DFT results

At the HSE06@PBE level, orthorhombic LaLuO3 (-3.6% equibiaxial strain in (100), other strain components zero) (remark: doubtful: a single step from semilocal orbitals may not be sound here) shows a calculated E_g of 7.45 eV. Measurements on LaLuO3 (Pnma) find an optical gap of 5.6 eV (at an unstated temperature, on a single crystal).

According to HSE06, RbCuScF6 [P312] (lattice parameters set to RbCuAlF6 values) has a calculated E_g of 0.00 eV.

At the HSE06 level, Sc2Ni6B [Fm-3m] ([110] axis strained uniaxially by +2.4%) shows a calculated E_g of 0.00 eV.

According to TASK, Ga4Al4TeSe7 [P3m1] ((0001) biaxial strain, ε = -1.5%) has a calculated E_g of 1.21 eV.

According to HSE06, RaAg2SiSe4 [I222] has a calculated E_g of 1.39 eV.

According to HSE06+D3(BJ), WNb2S3Se3 [P3m1] has a calculated E_g of 0.00 eV.

According to AM05, pyrite-type SiO2 [Pa-3] has a calculated E_g of 4.47 eV. In experiments on SiO2 (amorphous, fused silica), the band gap is 9.0 eV (298 K).

At the r2SCAN+SOC level, Hf3Rh [Cmcm] (lattice parameters set to Ti3Rh values) shows a calculated E_g of 0.00 eV.

According to LAK, Cr3Al [Pm-3n] has a calculated E_g of 0.00 eV.

At the rev-vdW-DF2 level, 27H-SiC [P3m1] ([11-20] axis strained uniaxially by +1%) shows a calculated E_g of 1.89 eV. In experiments on unstrained SiC (α (hexagonal), P63mc), the band gap is 3.0 eV.

According to HSE06, Ruddlesden–Popper K2SrTa2O7 ([110] axis strained by -3%, remaining dimensions unchanged) has a calculated E_g of 3.64 eV. As measured, K2SrTa2O7 (I4/mmm) has an optical gap of 3.8 eV (roughly, at an unstated temperature, by diffuse reflectance, on a powder).

At the rev-vdW-DF2 level, Te2Se [R3m] ((0001) biaxial strain, ε = -2.4%) shows a calculated E_g of 0.35 eV.

According to PBEsol, Cs2RuCl5Br [I4mm] ([100] axis strained uniaxially by +1.5%) has a calculated E_g of 0.00 eV.

At the r2SCAN+SOC level, Rh2NiCuAl4 [Amm2] (pressure: 10 GPa) shows a calculated E_g of 0.00 eV.

According to LDA, Au3RuF7 [Imm2] has a calculated E_g of 0.00 eV.

According to r²SCAN, HgAl4Sb4Te [R3m] has a calculated E_g of 1.31 eV.